Simulation summary

According to r2SCAN+D4, ordered Hf$_{1.5}$Ti$_{0.5}$Te in P4mm has a V/N of 24.1 Å3/atom.
According to r2SCAN+rVV10, HfCuF$_{7}$ in P2$_{1}$ has a V/N of 11.7 Å3/atom.
According to r2SCAN, BeZnO$_{2}$ in Pna2$_{1}$ has a V/N of 9.0 Å3/atom.
At the HSE06 level, Ta$_{8}$Ca$_{7}$O$_{27}$ in R3m shows a V/N of 13.5 Å3/atom.
According to r2SCAN, GeSi in R-3m has a V/N of 21.4 Å3/atom.
According to r2SCAN, L10 PdNi in P4/mmm has a V/N of 12.9 Å3/atom.
At the r2SCAN level, Zn$_{4}$Mg$_{5}$O$_{9}$ in P$\bar{3}$m1 shows a V/N of 9.5 Å3/atom.
At the r2SCAN level, FeMnVTi in F$\bar{4}$3m (nonmagnetic calculation) shows a V/N of 12.1 Å3/atom.
At the r2SCAN level, LuBaHO$_{2}$ in P4/mmm shows a V/N of 15.4 Å3/atom.
At the r2SCAN+rVV10 level, Nb$_{3}$CsO$_{6}$ in Cm shows a V/N of 17.4 Å3/atom.
According to r2SCAN, BaO3 in Aea2 has a V/N of 16.8 Å3/atom.
At the r2SCAN+rVV10 level, W$_{2}$InN$_{3}$ in P$\bar{6}$m2 shows a V/N of 11.8 Å3/atom.
At the r2SCAN level, ZnMn$_{3}$B$_{4}$ in Pmmm shows a V/N of 9.1 Å3/atom.
According to HSE06, Ga$_{7}$AgGd$_{8}$O$_{24}$ in P$\bar{1}$ has a V/N of 11.5 Å3/atom.
At the r2SCAN level, Ba3Mg2Sc2As2O5 in I4/mmm shows a V/N of 18.6 Å3/atom.
As measured, MnTiO3 (R-3) has a volume of 10.89 Å³/atom (diffraction). According to HSE06, pyrophanite (manganese metatitanate) in R$\bar{3}$ has a V/N of 10.8 Å3/atom.